Computed values

TiTa2Mo6 (P-31m), (11-20) surface, 7.7 Å film by HSE12s => work function 4.07 eV
SnPt2O6, neutral O vacancy (next to 1 Pt and 2 Sn) in a sheet, 27-atom cell by GAM (remark: doubtful) => electron affinity 5.40 eV
ordered Hf$_{0.25}$Zr$_{0.75}$Co (Pmmm), neutral V$_{Zr}$ center (site 2 of 2), 32-atom simulation cell, with respect to the elemental phases by hybrid DFT (HSE06) (remark: doubtful: it includes the strain energy of another functional's geometry) => formation energy -0.24 eV
AgIn$_5$S$_4$Se$_4$ (P-42m), P$_{Se}$ center, site fraction 1/8 by r²SCAN+D3(BJ)-ATM => theoretical widest gap near the Fermi level 0.304 eV, theoretical gap between filled and empty levels 0.000 eV
Sc-Hf-Ru-Co compound ScHfRuCo (P4mm), (110) facet, 6.7 Å thick film by DFT (PBEsol) => surface energy 2.30 J/m2
scandium zinc bismuth oxide (ScZn$_2$BiO$_6$) (R3), Cu$_{Zn}$ center (site 2 of 2), site fraction 1/8 by DFT (r2SCAN) => lattice constant a 5.316 Å, lattice constant c 14.27 Å, mean distance from the doped site to its 3 nearest neighbours 2.035 Å, change in volume per atom -0.170 %
cadmium zinc telluride (Cd$_2$ZnTe$_3$) (Cc), (010) facet, 13.5 Å thick film by r²SCAN+D3(BJ)-ATM => theoretical smallest direct gap 1.748 eV
Mg$_2$Ti$_4$CN (P-3m1) by DFT (PBEsol) => formation energy -0.77 eV/atom
lead iodide (PbI$_2$) (P3m1), 2D sheet, thickness 1 layer by r²SCAN+rVV10 => theoretical band gap 2.95 eV; vs measured: PbI2 (R-3m): band gap = 2.8 eV (film, 2 layers, scanning tunnelling spectroscopy)
Zr-Ni-Sn compound Zr$_2$Ni$_3$Sn$_2$ (R3m), (11-20) facet, 4.3 Å thick film by HISS => theoretical band gap 0.00 eV
LaV6Sn6 (P6/mmm), (10-11) surface, 4.2 Å film by DFT (PBEsol) => surface energy 1.44 J/m2
SmPdP (P63/mmc), (11-20) surface, 4.1 Å film by DFT (PBEsol) => density of states within about 0.2 eV of the Fermi level 3.297 states/eV per atom, spin polarisation near the Fermi level 78.10 %, largest spin moment on one atom 5.467 μB
lanthanum zinc oxide (La$_4$Zn$_2$O) (I4/mmm), (001) facet, 7.3 Å thick film by DFT (r2SCAN) => mean distance to the nearest neighbour 2.671 Å, distance between the film's outermost nuclei 4.811 Å, shortest distance between two atoms 2.405 Å
strontium bismuth oxide (SrBi$_2$O$_6$) (P-31m) by evGW0@r²SCAN => theoretical widest gap near the Fermi level 3.398 eV, theoretical gap between filled and empty levels 3.398 eV; vs measured: optical gap = 2.0 eV (diffuse reflectance)
strontium molybdenum sulfide (SrMo$_2$S$_6$) (C2/m) by PBEsol+DMFT => largest lasting moment of a d shell in the paramagnet 0.021 μB, largest instantaneous moment of a d shell 1.722 μB
Pt-Ni-Cu compound Pt$_2$Ni$_3$Cu$_5$ (P-6m2), Au$_{Pt}$ center, Au doping level: 25% by DFT (PBEsol) => density of states within about 0.4 eV of the Fermi level 0.998 states/eV per atom, largest spin moment on one atom 0.223 μB
Rh3Sn (Pm-3m) by WC => theoretical band gap 0.00 eV
V-Co compound V$_7$Co$_6$ (R-3m), (10-11) facet, 11.9 Å thick film by vdW-DF2 => work function 4.71 eV
calcium magnesium selenide (CaMg$_5$Se$_6$) (P31m) by PET-MAD-S 1.6 (machine-learned potential) => formation energy -1.56 eV/atom
indium gallium aluminum phosphide (InGa$_4$Al$_3$P$_8$) (Pm), Ge$_{Ga}$ center (site 3 of 3), site fraction 1/8 by DFT (PBEsol) => theoretical widest gap near the Fermi level 1.038 eV, theoretical gap between filled and empty levels 0.000 eV
Co-Cu-Al compound CoCu$_5$Al (I4mm), (100) facet, 6.5 Å thick film by hybrid DFT (HSE06) => density of states within about 0.2 eV of the Fermi level 0.222 states/eV per atom, spin polarisation near the Fermi level -9.00 %, largest spin moment on one atom 2.227 μB
YFeC (P42/mmc), Lu substituting for Y, 1 in 8 by TM => density of states within about 0.4 eV of the Fermi level 0.783 states/eV per atom, spin polarisation near the Fermi level -23.99 %, net spin moment of the cell 7.801 μB, largest spin moment on one atom 1.211 μB
yttrium cobalt silicide (Y$_5$Co$_2$Si) (Fmmm), Hf$_{Y}$ center (5-fold site), site fraction 1/20 by DFT (PBEsol) => density of states within about 0.4 eV of the Fermi level 1.000 states/eV per atom
AlB2-type YbB$_2$, Ga$_{B}$ center, site fraction 1/36 by MS-PBEl (remark: doubtful) => density of states within about 0.4 eV of the Fermi level 0.321 states/eV per atom
Au3InSnBi (R3), neutral Bi interstitial, 24-atom cell, from the pure elements by DFT (r2SCAN) (remark: doubtful: the cells may differ in a second way, such as a distortion that only some of them made, so their differences needn't come from the stated change) => formation energy 0.63 eV
AgInGeO4 (I-4), neutral O interstitial, 28-atom cell by hybrid DFT (HSE06) => theoretical gap between filled and empty levels 0.736 eV, net spin moment of the cell 0.000 μB, largest spin moment on one atom 0.341 μB
Mg-Ag-Ga compound MgAg$_3$Ga$_3$ (R-3m), (11-20) facet, 8.3 Å thick film by HSEsol (remark: doubtful) => density of states within about 0.2 eV of the Fermi level 0.275 states/eV per atom
Si$_5$C$_7$ (Pmm2) by DFT (r2SCAN) => lattice constant a 2.934 Å, lattice constant b 3.008 Å, lattice constant c 13.32 Å
Sr-Pd-Zn-In compound Sr$_2$Pd$_4$Zn$_3$In (P-4m2) by OFR2 => density of states within about 0.4 eV of the Fermi level 0.384 states/eV per atom
columbite-type SnO$_2$, Ru$_{Sn}$ center, site fraction 1/8 by HISS => theoretical widest gap near the Fermi level 3.245 eV, theoretical gap between filled and empty levels 3.245 eV, net spin moment of the cell 2 μB; vs measured: SnO2 (Pbcn): band gap = 3.74 eV (film, optical transmission)
Mg5LaY2 (I4/mmm) by HISS => theoretical band gap 0.00 eV
Sr-Zn-Ga compound SrZnGa$_2$ (Cmcm) by optPBE-vdW (remark: doubtful: it includes the strain energy of another functional's geometry) => formation energy -0.36 eV/atom